Relaxed structures from a DFT study of Re on Zr's site in ZrSiO4 (I41/amd)

They can include metastable forms and reference structures, such as a clean host or a free molecule. Learned potentials proposed many of the starting structures, and made any amorphous part.

A periodic cell (O64ReSi16Zr15, charge +3), relaxed in HSE06 with forces of up to 0.17 eV/Å left:
96
Lattice="6.6226 -6.6226 5.988 6.6226 6.6226 5.988 -6.6226 -6.6226 5.988" pbc="T T T"
O -1.21 -1.657 2.657
O 1.211 -1.657 2.656
Si 0 -1.657 3.742
Zr 3.309 1.653 3.744
O 3.368 -2.876 4.176
O 3.368 -0.438 4.176
O 0 -2.867 4.827
O 0 -0.447 4.827
Zr 0.002 -4.973 5.24
Si 3.391 -1.657 5.227
O -2.106 -4.964 5.65
O 2.106 -4.964 5.651
O -4.55 -4.943 5.666
O 4.552 -4.943 5.667
O 4.552 1.629 5.668
O 2.106 1.65 5.651
O 2.223 -1.656 6.345
O 4.745 -1.656 6.279
Si -3.32 -4.959 6.736
Si 3.321 -4.959 6.736
Zr 0.001 -1.655 6.705
Re 6.623 -1.658 6.736
Si 3.32 1.645 6.737
Zr 6.622 4.966 6.766
O 0 -6.186 7.138
O 6.624 -6.057 7.126
O 6.623 2.743 7.125
O 0 -3.739 7.151
O 6.623 -3.536 7.192
O 6.623 0.221 7.192
O -3.315 -6.173 7.821
O 3.315 -6.173 7.821
O -3.336 -3.728 7.805
O 3.337 -3.728 7.804
O 3.336 0.414 7.805
O 3.316 2.86 7.821
Zr -3.306 -8.28 8.233
Zr 3.307 -8.279 8.229
Si 0.001 -4.967 8.213
Si 6.623 -4.888 8.244
Si 6.623 1.575 8.244
Zr 3.243 -1.658 8.284
O 5.474 -1.657 8.508
O 7.772 -1.657 8.507
O -1.203 -1.657 8.643
O 1.204 -1.657 8.644
O -1.209 -8.279 8.699
O 1.21 -8.279 8.699
O -1.206 -4.977 9.308
O 1.206 -4.977 9.309
O 5.405 -4.912 9.296
O 7.842 -4.912 9.296
O 5.404 1.599 9.296
O 7.841 1.599 9.295
Zr 3.315 -4.97 9.728
Si 0 -1.657 9.73
Si 6.623 -1.657 9.703
Zr 3.313 1.658 9.728
Zr 9.932 1.657 9.732
Si 0 -8.279 9.757
O 3.256 -9.497 10.164
O 3.256 -7.061 10.164
O 3.321 -2.862 10.151
O 9.925 -2.863 10.151
O 3.321 -0.451 10.151
O 9.925 -0.45 10.151
O 0 -2.86 10.816
O 6.623 -2.866 10.761
O 0.001 -0.453 10.816
O 6.622 -0.447 10.761
O 0 -9.428 10.952
O 0 -7.13 10.953
Zr 0 -11.658 11.175
Si 3.232 -8.279 11.216
Zr 6.623 -4.964 11.228
Zr -0.001 -4.899 11.174
Si 3.312 -1.656 11.248
Si 9.934 -1.656 11.247
O 4.516 -4.972 11.638
O 2.071 -4.993 11.654
O 1.879 -8.278 12.268
O 4.4 -8.279 12.335
O 2.083 -1.656 12.309
O 4.53 -1.656 12.322
O 8.716 -1.657 12.321
O 11.163 -1.656 12.308
Si 3.302 -4.977 12.723
Zr 6.624 -1.656 12.724
O 6.623 -6.196 13.139
O 6.623 -3.749 13.126
O 3.286 -6.207 13.793
O 3.307 -3.763 13.809
Si 6.623 -4.967 14.201
Zr 3.38 -8.279 14.275
O 5.417 -4.958 15.296
O 7.828 -4.958 15.297

A periodic cell (O64ReSi16Zr15, charge +2, net moment 1 μB), relaxed in HSE06 with forces of up to 0.24 eV/Å left:
96
Lattice="6.6226 -6.6226 5.988 6.6226 6.6226 5.988 -6.6226 -6.6226 5.988" pbc="T T T"
O -1.21 -1.655 2.656
O 1.211 -1.655 2.657
Si 0 -1.654 3.742
Zr 3.309 1.653 3.74
O 3.344 -2.871 4.173
O 3.343 -0.437 4.173
O 0 -2.864 4.827
O 0 -0.444 4.827
Zr -0.001 -4.963 5.235
Si 3.379 -1.654 5.237
O -4.537 -4.96 5.665
O -2.097 -4.967 5.655
O 2.098 -4.967 5.654
O 4.538 -4.96 5.664
O 2.098 1.658 5.654
O 4.537 1.651 5.664
O 2.179 -1.654 6.335
O 4.662 -1.653 6.299
Si -3.312 -4.964 6.737
Si 3.313 -4.964 6.736
Zr 0 -1.654 6.719
Re 6.624 -1.656 6.732
Si 3.312 1.656 6.736
Zr 6.624 4.969 6.754
O 0.001 -6.19 7.143
O 6.623 -6.097 7.139
O 6.622 2.788 7.137
O 0 -3.745 7.162
O 6.623 -3.616 7.175
O 6.622 0.306 7.178
O -3.311 -6.18 7.818
O 3.311 -6.179 7.818
O -3.317 -3.739 7.809
O 3.317 -3.74 7.809
O 3.318 0.432 7.81
O 3.311 2.871 7.818
Zr -3.311 -8.276 8.239
Zr 3.312 -8.276 8.244
Si 0 -4.974 8.225
Si 6.623 -4.899 8.237
Zr 3.264 -1.655 8.248
Si 6.623 1.59 8.237
O 5.485 -1.655 8.486
O 7.76 -1.655 8.486
O -1.21 -1.654 8.649
O 1.21 -1.654 8.648
O -1.21 -8.276 8.712
O 1.21 -8.276 8.711
O -1.205 -4.993 9.321
O 1.206 -4.993 9.32
O 5.406 -4.932 9.301
O 7.84 -4.933 9.302
O 5.406 1.625 9.301
O 7.84 1.625 9.301
Zr 3.314 -4.969 9.731
Si 0 -1.654 9.731
Si 6.623 -1.655 9.692
Zr 3.314 1.661 9.733
Zr 9.932 1.661 9.73
Si 0 -8.276 9.771
O 3.34 -2.859 10.14
O 9.906 -2.859 10.14
O 3.34 -0.449 10.14
O 9.906 -0.449 10.139
O 3.279 -9.495 10.161
O 3.28 -7.059 10.161
O 0 -2.864 10.813
O 6.623 -2.864 10.752
O 0 -0.445 10.813
O 6.623 -0.444 10.75
O 0 -9.417 10.973
O 0 -7.137 10.975
Zr 0.001 -11.634 11.213
Si 3.244 -8.277 11.224
Zr 6.622 -4.968 11.222
Zr 0.001 -4.919 11.211
Si 3.321 -1.654 11.236
Si 9.925 -1.654 11.236
O 4.525 -4.964 11.643
O 2.086 -4.971 11.653
O 1.962 -8.276 12.286
O 4.443 -8.277 12.322
O 2.092 -1.654 12.299
O 4.536 -1.654 12.318
O 8.71 -1.654 12.318
O 11.153 -1.654 12.3
Si 3.31 -4.967 12.725
Zr 6.622 -1.653 12.727
O 6.623 -6.185 13.149
O 6.623 -3.74 13.131
O 3.305 -6.191 13.798
O 3.312 -3.751 13.807
Zr 3.359 -8.277 14.234
Si 6.623 -4.956 14.213
O 5.418 -4.938 15.309
O 7.828 -4.938 15.309

A periodic cell (O64ReSi16Zr15, charge +1, net moment 2 μB), relaxed in HSE06 with forces of up to 0.13 eV/Å left:
96
Lattice="6.6226 -6.6226 5.988 6.6226 6.6226 5.988 -6.6226 -6.6226 5.988" pbc="T T T"
O -1.219 -1.665 2.673
O 1.219 -1.665 2.673
Si 0 -1.67 3.744
Zr 3.325 1.653 3.752
O 3.358 -2.878 4.191
O 3.379 -0.447 4.185
O 0 -2.884 4.82
O 0 -0.465 4.84
Zr 0 -4.977 5.237
Si 3.408 -1.66 5.26
O -4.537 -4.973 5.671
O -2.1 -4.969 5.662
O 2.1 -4.969 5.663
O 4.537 -4.974 5.671
O 2.094 1.645 5.671
O 4.523 1.667 5.66
O 2.185 -1.655 6.337
O 4.663 -1.659 6.347
Si -3.315 -4.969 6.745
Si 3.315 -4.969 6.745
Zr 0.001 -1.664 6.718
Si 3.314 1.652 6.743
Zr 6.622 4.934 6.75
Re 6.623 -1.77 6.891
O 6.623 -6.171 7.15
O 0 -3.738 7.125
O 6.623 0.307 7.129
O 0 -6.181 7.177
O 6.623 -3.742 7.172
O 6.623 2.791 7.162
O -3.303 -6.184 7.826
O 3.303 -6.184 7.827
O -3.344 -3.741 7.809
O 3.344 -3.741 7.809
O 3.315 0.43 7.819
O 3.315 2.863 7.831
Zr -3.3 -8.284 8.249
Zr 3.3 -8.284 8.247
Si 0 -4.936 8.227
Si 6.623 1.552 8.214
Si 6.623 -4.988 8.257
Zr 3.271 -1.659 8.255
O -1.209 -1.659 8.649
O 1.209 -1.659 8.649
O 5.467 -1.685 8.588
O 7.778 -1.685 8.588
O -1.207 -8.337 8.671
O 1.208 -8.336 8.672
O 5.404 -4.981 9.319
O 7.841 -4.981 9.319
O -1.231 -4.871 9.281
O 1.231 -4.87 9.281
O 5.411 1.59 9.302
O 7.835 1.59 9.302
Zr 3.298 -4.969 9.739
Si 0 -1.649 9.737
Zr 3.321 1.656 9.738
Zr 9.925 1.656 9.74
Si 0 -8.203 9.755
Si 6.623 -1.677 9.762
O 3.342 -2.862 10.148
O 9.904 -2.861 10.148
O 3.265 -9.5 10.179
O 3.244 -7.07 10.173
O 3.322 -0.45 10.151
O 9.923 -0.45 10.151
O 0 -6.874 10.613
O 6.622 -2.893 10.803
O 0 -2.846 10.827
O 6.622 -0.458 10.804
O 0 -0.426 10.805
O 0 -9.312 10.995
Zr 0 -11.609 11.225
Si 3.215 -8.283 11.248
Zr 0 -4.959 11.205
Zr 6.623 -4.986 11.239
Si 3.317 -1.658 11.243
Si 9.929 -1.658 11.243
O 2.1 -4.955 11.648
O 4.529 -4.978 11.659
O 1.96 -8.281 12.336
O 4.438 -8.278 12.326
O 2.095 -1.662 12.31
O 4.533 -1.657 12.32
O 8.712 -1.657 12.319
O 11.151 -1.662 12.31
Si 3.308 -4.97 12.731
Zr 6.623 -1.668 12.759
O 6.623 -3.767 13.134
O 6.623 -6.197 13.17
O 3.307 -6.193 13.807
O 3.308 -3.76 13.819
Zr 3.351 -8.281 14.244
Si 6.623 -4.963 14.229
O 5.417 -4.933 15.321
O 7.829 -4.933 15.322

A periodic cell (O64ReSi16Zr15, net moment 3 μB), relaxed in HSE06 with forces of up to 0.11 eV/Å left:
96
Lattice="6.6226 -6.6226 5.988 6.6226 6.6226 5.988 -6.6226 -6.6226 5.988" pbc="T T T"
O -1.219 -1.649 2.659
O 1.22 -1.649 2.66
Si 0 -1.65 3.727
Zr 3.319 1.659 3.742
O 3.352 -2.863 4.169
O 3.352 -0.436 4.169
O 0 -2.859 4.812
O 0 -0.44 4.812
Zr 0 -4.947 5.245
Si 3.399 -1.649 5.252
O -4.529 -4.964 5.653
O -2.097 -4.954 5.662
O 2.098 -4.954 5.661
O 4.529 -4.963 5.653
O 2.098 1.655 5.662
O 4.529 1.664 5.653
O 2.153 -1.649 6.314
O 4.622 -1.649 6.334
Si -3.319 -4.957 6.734
Si 3.319 -4.957 6.734
Zr 0 -1.65 6.706
Si 3.319 1.658 6.734
Zr 6.623 4.973 6.726
O 0.001 -3.727 7.135
Re 6.624 -1.649 7.086
O 0.001 -6.158 7.162
O 6.623 -6.138 7.153
O 6.623 -3.679 7.177
O 6.623 0.38 7.177
O 6.623 2.84 7.153
O -3.314 -6.172 7.815
O 3.314 -6.171 7.815
O -3.333 -3.737 7.807
O 3.333 -3.737 7.807
O 3.332 0.438 7.807
O 3.315 2.873 7.814
Zr -3.298 -8.272 8.235
Zr 3.298 -8.273 8.237
Si 0 -4.936 8.227
Si 6.623 -4.934 8.235
Zr 3.271 -1.649 8.23
Si 6.623 1.635 8.235
O -1.214 -8.273 8.629
O 1.214 -8.273 8.628
O -1.208 -1.65 8.637
O 1.208 -1.65 8.637
O 5.416 -1.65 8.704
O 7.83 -1.649 8.704
O -1.227 -4.901 9.284
O 1.227 -4.902 9.284
O 5.408 -4.941 9.315
O 7.837 -4.941 9.315
O 5.408 1.642 9.314
O 7.838 1.642 9.315
Si 0 -8.272 9.736
Zr 3.304 -4.964 9.732
Si 0 -1.649 9.733
Zr 3.305 1.665 9.73
Zr 9.941 1.665 9.729
Si 6.623 -1.649 9.822
O 3.312 -2.861 10.144
O 9.934 -2.861 10.144
O 3.313 -0.438 10.144
O 9.934 -0.438 10.144
O 3.271 -9.487 10.157
O 3.271 -7.058 10.157
O 0 -9.574 10.666
O 0 -6.968 10.663
O 0 -2.864 10.807
O 6.623 -2.876 10.845
O 0 -0.435 10.807
O 6.623 -0.424 10.846
Zr 0 -11.54 11.194
Si 3.224 -8.272 11.239
Zr 0.001 -5.004 11.196
Zr 6.623 -4.975 11.236
Si 3.308 -1.649 11.228
Si 9.938 -1.649 11.228
O 2.094 -4.959 11.641
O 4.526 -4.968 11.65
O 2.001 -8.272 12.321
O 4.47 -8.272 12.301
O 2.095 -1.649 12.304
O 4.528 -1.649 12.299
O 8.718 -1.649 12.299
O 11.15 -1.649 12.305
Si 3.304 -4.964 12.722
Zr 6.623 -1.65 12.776
O 6.623 -6.195 13.125
O 6.623 -3.764 13.149
O 3.291 -6.185 13.795
O 3.308 -3.749 13.802
Zr 3.352 -8.272 14.216
Si 6.623 -4.986 14.215
O 5.395 -5.018 15.272
O 7.851 -5.018 15.272

A periodic cell (O64ReSi16Zr15, charge -1, net moment 2 μB), relaxed in HSE06:
96
Lattice="6.6226 -6.6226 5.988 6.6226 6.6226 5.988 -6.6226 -6.6226 5.988" pbc="T T T"
O -1.223 -1.652 2.67
O 1.224 -1.652 2.67
Si 0 -1.652 3.731
Zr 3.321 1.662 3.741
O 3.342 -2.865 4.167
O 3.348 -0.437 4.166
O 0.001 -2.864 4.811
O 0 -0.44 4.814
Zr 0 -4.953 5.244
Si 3.381 -1.651 5.255
O 4.522 1.668 5.649
O -4.524 -4.969 5.65
O -2.095 -4.955 5.665
O 2.096 -4.954 5.665
O 4.523 -4.969 5.65
O 2.095 1.656 5.663
O 4.58 -1.654 6.345
O 2.127 -1.648 6.306
Si -3.318 -4.959 6.734
Si 3.318 -4.959 6.734
Zr 0 -1.65 6.716
Si 3.317 1.66 6.733
Zr 6.623 4.966 6.724
O 6.622 -3.756 7.146
O 0 -3.732 7.13
Re 6.622 -1.675 7.128
O 6.622 0.425 7.137
O 0 -6.16 7.174
O 6.623 -6.188 7.17
O 6.623 2.869 7.173
O -3.313 -6.175 7.811
O 3.312 -6.175 7.811
O -3.334 -3.743 7.809
O 3.335 -3.743 7.809
O 3.321 0.445 7.809
O 3.318 2.875 7.811
Zr -3.299 -8.274 8.235
Zr 3.299 -8.274 8.236
Si 6.623 -4.964 8.231
Si 0 -4.932 8.233
Zr 3.297 -1.648 8.224
Si 6.623 1.634 8.225
O -1.217 -8.289 8.612
O 1.217 -8.288 8.612
O -1.21 -1.651 8.639
O 1.21 -1.652 8.639
O 5.362 -1.613 8.773
O 7.882 -1.615 8.772
O 5.408 -4.959 9.316
O 7.838 -4.958 9.317
O -1.236 -4.877 9.276
O 1.237 -4.877 9.275
O 5.409 1.639 9.316
O 7.837 1.639 9.316
Si 0 -8.268 9.722
Zr 3.302 -4.961 9.731
Si 0 -1.648 9.733
Zr 3.305 1.661 9.73
Zr 9.941 1.661 9.729
Si 6.623 -1.643 9.81
O 3.301 -2.865 10.15
O 9.945 -2.865 10.15
O 3.282 -9.488 10.155
O 3.275 -7.06 10.154
O 3.284 -0.43 10.155
O 9.96 -0.43 10.154
O 0.001 -9.571 10.643
O 0 -6.915 10.559
O 0 -2.861 10.811
O 6.622 -2.877 10.838
O 0 -0.43 10.804
O 6.624 -0.428 10.866
Zr 0 -11.522 11.211
Si 3.243 -8.273 11.243
Zr 0.001 -5.018 11.211
Zr 6.623 -4.971 11.23
Si 3.302 -1.649 11.225
Si 9.944 -1.649 11.225
O 2.101 -4.955 11.638
O 4.529 -4.966 11.651
O 2.045 -8.277 12.334
O 4.497 -8.271 12.293
O 2.097 -1.654 12.31
O 11.149 -1.653 12.31
O 4.525 -1.648 12.291
O 8.721 -1.649 12.291
Si 3.307 -4.963 12.722
Zr 6.623 -1.651 12.762
O 6.623 -6.19 13.128
O 6.623 -3.764 13.143
O 3.302 -6.178 13.797
O 3.305 -3.747 13.799
Zr 3.326 -8.271 14.21
Si 6.623 -4.98 14.217
O 5.393 -5.007 15.269
O 7.854 -5.007 15.268

A periodic cell (O64ReSi16Zr15, charge -2, net moment 1 μB), relaxed in HSE06 with forces of up to 0.11 eV/Å left:
96
Lattice="6.6226 -6.6226 5.988 6.6226 6.6226 5.988 -6.6226 -6.6226 5.988" pbc="T T T"
O -1.224 -1.649 2.681
O 1.225 -1.649 2.681
Si 0 -1.65 3.74
Zr 3.329 1.668 3.741
O 3.358 -2.863 4.163
O 3.359 -0.436 4.162
O 0 -2.869 4.811
O 0 -0.43 4.811
Zr 0 -4.978 5.227
Si 3.394 -1.649 5.258
O -2.1 -4.969 5.657
O 2.101 -4.968 5.656
O -4.53 -4.945 5.66
O 4.53 -4.945 5.659
O 4.531 1.647 5.659
O 2.1 1.669 5.656
O 2.104 -1.65 6.269
O 4.563 -1.65 6.368
Si -3.317 -4.963 6.733
Si 3.317 -4.963 6.733
Zr 0 -1.648 6.71
Si 3.317 1.664 6.732
Zr 6.623 4.972 6.732
O 0.001 -6.168 7.139
O 0 -3.744 7.129
O 6.623 -6.182 7.177
O 6.622 -3.739 7.178
O 6.623 0.441 7.179
O 6.623 2.884 7.178
Re 6.623 -1.647 7.359
O -3.32 -6.183 7.804
O 3.32 -6.183 7.804
O -3.299 -3.759 7.814
O 3.301 -3.759 7.814
O 3.301 0.459 7.813
O 3.319 2.884 7.803
Zr -3.293 -8.273 8.232
Zr 3.294 -8.273 8.234
Si 0 -4.95 8.219
Si 6.623 -4.958 8.237
Zr 3.266 -1.649 8.208
Si 6.623 1.66 8.239
O -1.214 -8.271 8.586
O 1.215 -8.271 8.586
O -1.193 -1.649 8.63
O 1.194 -1.649 8.629
O 5.144 -1.648 8.887
O 8.102 -1.65 8.887
O 5.404 -4.963 9.318
O 7.842 -4.962 9.318
O -1.229 -4.918 9.27
O 1.23 -4.918 9.27
O 5.403 1.664 9.318
O 7.843 1.664 9.319
Si 0 -8.273 9.702
Zr 3.294 -4.954 9.731
Si 0 -1.649 9.737
Si 6.623 -1.649 9.667
Zr 3.294 1.655 9.728
Zr 9.952 1.656 9.726
O 3.265 -9.486 10.151
O 3.265 -7.058 10.151
O 3.206 -2.887 10.178
O 10.041 -2.887 10.179
O 3.204 -0.412 10.18
O 10.041 -0.412 10.18
O 0 -9.6 10.584
O 0 -6.945 10.585
O 0 -2.87 10.807
O 6.622 -2.865 10.786
O 0 -0.43 10.809
O 6.624 -0.434 10.787
Zr 0 -11.494 11.215
Si 3.23 -8.272 11.246
Zr 0.001 -5.05 11.217
Zr 6.623 -4.943 11.218
Si 3.274 -1.65 11.219
Si 9.972 -1.65 11.219
O 2.092 -4.976 11.648
O 4.523 -4.954 11.644
O 4.519 -8.272 12.257
O 2.09 -1.65 12.332
O 4.517 -1.648 12.264
O 8.73 -1.649 12.265
O 11.156 -1.649 12.333
O 2.061 -8.273 12.355
Si 3.306 -4.959 12.72
Zr 6.623 -1.65 12.685
O 6.623 -6.178 13.117
O 6.623 -3.752 13.128
O 3.322 -6.164 13.801
O 3.304 -3.739 13.791
Zr 3.357 -8.272 14.195
Si 6.623 -4.971 14.207
O 5.394 -5.004 15.258
O 7.852 -5.005 15.258

A periodic cell (O64ReSi16Zr15, charge -3), relaxed in HSE06 with forces of up to 0.19 eV/Å left:
96
Lattice="6.6226 -6.6226 5.988 6.6226 6.6226 5.988 -6.6226 -6.6226 5.988" pbc="T T T"
O -1.231 -1.646 2.714
O 1.229 -1.628 2.698
Si 0.006 -1.647 3.759
Zr 3.342 1.634 3.764
O 3.268 -2.879 4.111
O 3.378 -0.461 4.184
O 0.018 -2.87 4.828
O 0.005 -0.442 4.85
Zr 0.027 -4.964 5.231
Si 3.353 -1.707 5.239
O -2.058 -4.983 5.688
O 2.11 -4.969 5.674
O -4.473 -4.95 5.662
O 4.53 -4.916 5.684
O 2.111 1.66 5.698
O 4.527 1.663 5.661
Re 6.699 -2.128 6.146
O 4.545 -1.823 6.319
O 2.115 -1.657 6.295
Si -3.287 -4.97 6.75
Si 3.325 -4.972 6.748
Zr 6.624 5.016 6.701
Zr 0.024 -1.646 6.769
Si 3.332 1.649 6.754
O 0.068 -6.15 7.118
O 6.639 0.545 7.121
O 0.019 -3.74 7.168
O 6.629 2.959 7.208
O 6.616 -6.245 7.263
O 6.777 -3.786 7.366
O -3.341 -6.194 7.812
O 3.339 -6.204 7.812
O 3.329 0.434 7.821
O 3.339 2.869 7.817
O -3.269 -3.782 7.854
O 3.3 -3.789 7.855
Zr -3.323 -8.281 8.213
Zr 3.323 -8.291 8.24
Si 0.023 -4.965 8.233
Zr 3.392 -1.682 8.216
Si 6.632 1.69 8.23
Si 6.659 -5.038 8.318
O -1.229 -8.01 8.46
O 1.216 -8.26 8.612
O 1.225 -1.668 8.647
O -1.208 -1.657 8.652
O 7.92 -1.649 8.769
O 5.279 -1.658 8.861
O -1.21 -4.995 9.282
O 1.24 -4.998 9.299
O 5.416 1.669 9.327
O 7.849 1.677 9.324
O 7.866 -5.063 9.408
O 5.422 -5.003 9.377
Si -0.067 -8.158 9.586
Zr 3.313 -4.981 9.746
Si 0.01 -1.667 9.744
Si 6.628 -1.663 9.699
Zr 3.298 1.636 9.747
Zr 9.977 1.638 9.736
O 3.352 -9.508 10.136
O 3.284 -7.083 10.167
O 3.241 -2.904 10.166
O 9.974 -2.895 10.177
O 3.236 -0.432 10.17
O 9.968 -0.439 10.185
O -0.546 -9.499 10.317
O -0.024 -7.036 10.739
O 0.002 -2.927 10.782
O 6.653 -2.881 10.814
O 0.026 -0.496 10.846
O 6.646 -0.441 10.809
Si 3.33 -8.313 11.234
Si 3.282 -1.669 11.206
Si 9.951 -1.668 11.232
Zr 0.014 -5.011 11.295
Zr 6.641 -4.965 11.273
Zr 0.027 -11.183 11.361
O 2.121 -4.961 11.641
O 4.54 -5.001 11.677
O 4.523 -1.676 12.234
O 2.157 -8.414 12.329
O 4.565 -8.266 12.287
O 2.106 -1.68 12.328
O 8.731 -1.669 12.297
O 11.146 -1.677 12.329
Si 3.315 -4.985 12.735
Zr 6.621 -1.63 12.657
O 6.695 -6.163 13.161
O 6.589 -3.731 13.164
O 3.268 -6.201 13.797
O 3.323 -3.754 13.785
Zr 3.251 -8.296 14.223
Si 6.619 -4.951 14.255
O 5.338 -5.081 15.207
O 7.852 -4.862 15.299

A periodic cell (O64ReSi16Zr15, charge +3), relaxed in DD-RSH-CAM with forces of up to 0.14 eV/Å left:
96
Lattice="6.6226 -6.6226 5.988 6.6226 6.6226 5.988 -6.6226 -6.6226 5.988" pbc="T T T"
O -1.201 -1.656 2.655
O 1.202 -1.656 2.655
Si 0 -1.656 3.742
Zr 3.31 1.653 3.741
O 3.374 -2.867 4.177
O 3.373 -0.446 4.177
O 0 -2.858 4.828
O 0 -0.455 4.828
Zr -0.001 -4.973 5.24
Si 3.407 -1.656 5.229
O -2.114 -4.963 5.651
O 2.115 -4.963 5.65
O -4.544 -4.943 5.666
O 4.544 -4.943 5.666
O 2.115 1.649 5.65
O 4.544 1.63 5.665
O 2.248 -1.656 6.348
O 4.762 -1.657 6.275
Si -3.321 -4.958 6.736
Si 3.321 -4.958 6.736
Zr 0 -1.658 6.705
Re 6.622 -1.654 6.736
Si 3.322 1.645 6.735
Zr 6.624 4.966 6.766
O 0 -6.179 7.137
O 6.623 -6.031 7.124
O 0 -3.747 7.15
O 6.623 2.719 7.124
O 6.623 -3.516 7.196
O 6.623 0.204 7.197
O -3.317 -6.165 7.821
O 3.317 -6.165 7.821
O -3.336 -3.735 7.806
O 3.336 -3.735 7.806
O 3.336 0.422 7.806
O 3.317 2.851 7.821
Zr -3.306 -8.279 8.232
Zr 3.306 -8.279 8.233
Si 0 -4.967 8.212
Si 6.623 -4.872 8.243
Si 6.623 1.56 8.243
Zr 3.238 -1.656 8.29
O 5.486 -1.658 8.505
O 7.76 -1.658 8.505
O -1.196 -1.656 8.644
O 1.197 -1.656 8.644
O -1.203 -8.28 8.7
O 1.204 -8.28 8.7
O -1.197 -4.975 9.309
O 1.197 -4.975 9.308
O 5.412 -4.905 9.294
O 7.833 -4.905 9.294
O 5.413 1.593 9.295
O 7.833 1.593 9.295
Zr 3.312 -4.97 9.731
Si 0 -1.657 9.73
Si 6.623 -1.657 9.704
Zr 3.315 1.656 9.731
Zr 9.933 1.657 9.729
Si 0 -8.28 9.755
O 3.249 -9.49 10.165
O 3.25 -7.069 10.165
O 3.319 -2.855 10.151
O 9.927 -2.854 10.151
O 3.319 -0.459 10.151
O 9.927 -0.459 10.151
O 0 -2.853 10.816
O 6.623 -2.86 10.76
O 0 -0.46 10.816
O 6.623 -0.454 10.76
O 0 -9.416 10.955
O 0 -7.143 10.954
Zr 0 -11.665 11.171
Si 3.216 -8.279 11.216
Zr 6.623 -4.962 11.227
Zr 0.001 -4.895 11.172
Si 3.311 -1.657 11.246
Si 9.935 -1.657 11.247
O 4.509 -4.974 11.639
O 2.079 -4.993 11.654
O 1.86 -8.28 12.262
O 4.375 -8.279 12.336
O 2.091 -1.657 12.309
O 4.522 -1.657 12.322
O 8.724 -1.657 12.322
O 11.155 -1.656 12.31
Si 3.301 -4.978 12.724
Zr 6.623 -1.656 12.724
O 6.623 -6.189 13.138
O 6.623 -3.758 13.125
O 3.287 -6.201 13.794
O 3.306 -3.771 13.809
Si 6.623 -4.969 14.201
Zr 3.386 -8.28 14.276
O 5.426 -4.961 15.296
O 7.821 -4.961 15.296

A periodic cell (O64ReSi16Zr15, charge +2, net moment 1 μB), relaxed in DD-RSH-CAM with forces of up to 0.19 eV/Å left:
96
Lattice="6.6226 -6.6226 5.988 6.6226 6.6226 5.988 -6.6226 -6.6226 5.988" pbc="T T T"
O -1.202 -1.654 2.657
O 1.202 -1.654 2.656
Si 0 -1.654 3.743
Zr 3.308 1.655 3.744
O 3.343 -2.863 4.171
O 3.343 -0.445 4.17
O 0 -2.856 4.83
O 0 -0.452 4.829
Zr 0.001 -4.966 5.232
Si 3.381 -1.654 5.234
O -4.528 -4.961 5.664
O -2.105 -4.966 5.655
O 2.105 -4.966 5.655
O 4.529 -4.961 5.664
O 2.105 1.658 5.655
O 4.529 1.653 5.664
O 2.193 -1.654 6.337
O 4.656 -1.654 6.293
Si -3.312 -4.965 6.737
Si 3.313 -4.965 6.737
Zr 0.001 -1.653 6.72
Re 6.622 -1.655 6.739
Si 3.313 1.656 6.737
Zr 6.622 4.968 6.754
O 0 -6.183 7.144
O 6.623 -6.084 7.136
O 6.623 2.776 7.135
O 0 -3.754 7.161
O 6.623 -3.622 7.178
O 6.623 0.312 7.179
O -3.31 -6.171 7.819
O 3.311 -6.172 7.819
O -3.315 -3.748 7.809
O 3.315 -3.748 7.809
O 3.316 0.439 7.809
O 3.31 2.863 7.819
Zr -3.311 -8.277 8.239
Zr 3.312 -8.277 8.237
Si 0.001 -4.974 8.226
Si 6.623 -4.896 8.238
Zr 3.261 -1.654 8.247
Si 6.623 1.587 8.236
O 5.487 -1.655 8.488
O 7.759 -1.655 8.487
O -1.201 -1.654 8.648
O 1.202 -1.654 8.648
O -1.203 -8.276 8.716
O 1.203 -8.276 8.716
O -1.198 -4.991 9.32
O 1.198 -4.991 9.321
O 5.414 -4.934 9.302
O 7.832 -4.934 9.302
O 5.414 1.626 9.302
O 7.831 1.626 9.301
Zr 3.316 -4.968 9.729
Si 0 -1.654 9.73
Si 6.623 -1.654 9.686
Zr 3.315 1.66 9.729
Zr 9.93 1.659 9.732
Si 0 -8.276 9.775
O 3.337 -2.851 10.141
O 9.909 -2.852 10.141
O 3.337 -0.457 10.141
O 9.908 -0.457 10.141
O 3.28 -9.485 10.159
O 3.28 -7.068 10.159
O 6.623 -2.857 10.745
O 6.623 -0.451 10.745
O 0 -2.855 10.813
O 0 -0.453 10.814
O 0 -9.411 10.975
O 0 -7.141 10.975
Zr 0 -11.639 11.213
Si 3.242 -8.277 11.223
Zr 6.623 -4.965 11.222
Zr -0.001 -4.913 11.214
Si 3.32 -1.654 11.237
Si 9.926 -1.654 11.237
O 4.517 -4.965 11.642
O 2.094 -4.97 11.651
O 1.967 -8.277 12.282
O 4.43 -8.277 12.326
O 2.099 -1.654 12.301
O 4.53 -1.654 12.318
O 8.716 -1.654 12.317
O 11.147 -1.654 12.3
Si 3.31 -4.967 12.724
Zr 6.623 -1.654 12.724
O 6.623 -6.176 13.149
O 6.623 -3.747 13.133
O 3.307 -6.183 13.797
O 3.312 -3.76 13.807
Zr 3.362 -8.276 14.238
Si 6.623 -4.957 14.214
O 5.425 -4.939 15.308
O 7.82 -4.939 15.309
